AM05 predicts that Cd2SSe (space group P-4m2) (+2% uniaxial strain along [001]) has a hole mass (harmonic mean over directions) of 0.199 m_e, an energy relative to the unstrained cell of 0.706 meV/atom and a uniaxial stress, positive in tension of 0.542 GPa.
r2SCAN meta-GGA predicts that B1 ScAs ((001)-plane biaxial strain: +1.2%) has a resistivity times mean free path, ρλ (along c) of 54.28 10⁻¹⁶ Ω m², an energy relative to the unstrained cell of 4.045 meV/atom and a mean in-plane stress, positive in tension of 2.533 GPa.
As measured, PtSc (Pm-3m) has a volume of 17.48 Å³/atom (diffraction). PBE+rVV10L gives B2 PtSc (space group Pm-3m, #221) a volume of 17.8 Å³/atom.
r2SCAN meta-GGA gives Ta2VTiC2 (space group P3m1) a density of states within about 0.2 eV of the Fermi level of 0.570 states/eV per atom.